| Compound | Symmetry | Case | measured | Functional | Remark | Result |
|---|---|---|---|---|---|---|
| NbGaCl6 | No. 148 | - | - | DFT (PBEsol) | - | effective mass of electrons 0.58 m0 |
| CrAu3 | No. 221 | - | - | AM05 | - | lowest optical phonon frequency at Γ (imaginary shown as negative) 88.50 cm⁻¹ |
| NaLiIn2O4 | No. 82 | - | - | MACE-MPA-0 (machine-learned potential) | - | formation energy -1.72 eV/atom |
| MgBeGe2As4 | No. 82 | - | - | rVV10 | - | hole effective mass m_h* harmonically averaged over directions 0.112 m0 |
| HgCd3Te4 | No. 38 | on the lattice of HgZn3Te4 | - | CHGNet 0.3.0 (machine-learned potential) | - | lowest optical phonon frequency at Γ (imaginary shown as negative) -28.84 cm⁻¹ |
| NaTaO2 | No. 194 | - | - | r²SCAN+D3(BJ) | - | volume 10.7 A^3/atom |
| RbTlO | No. 160 | - | - | HSE12s+SOC | - | calculated lowest direct bandgap 2.626 eV; Voigt–Reuss–Hill shear modulus 11.42 GPa; Hill-averaged Young's modulus 30.24 GPa; elastic constant C11 47.46 GPa; elastic constant C12 28.54 GPa; elastic constant C13 12.05 GPa |
| Ti3Pt | No. 223 | - | volume = 15.91 Å³/atom (diffraction) | DFT (PBEsol) | - | volume 15.5 A^3/atom |
| post-perovskite MgGeO3 | Cmcm | -2% biaxial strain in the (010) plane | - | PET-MAD-S 1.6+D3(BJ) (machine-learned potential) | - | strain-induced change in total energy 11.89 meV atom⁻¹; mean in-plane stress (negative in compression) -10.90 GPa |
| NbW3VC5 | P3m1 | - | - | PET-OMat-S (machine-learned potential) | - | elastic constant C44 156.9 GPa; VRH Poisson's ratio 0.253; polycrystalline longitudinal sound velocity 7.088 km/s; polycrystalline transverse sound velocity 4.077 km/s; elastic Debye temperature θ_D 614.8 K |
| Sr2PbGe3Sb3As | Cm | - | - | DFT (r2SCAN) | - | calculated band-gap energy 0.25 eV |
| AgSr2LaSe4 | P2/m | on the lattice of NaSr2LaSe4 | - | DFT (PBEsol) | without LO-TO splitting | highest phonon wavenumber at q = 0 (without LO–TO splitting) 169 cm⁻¹ |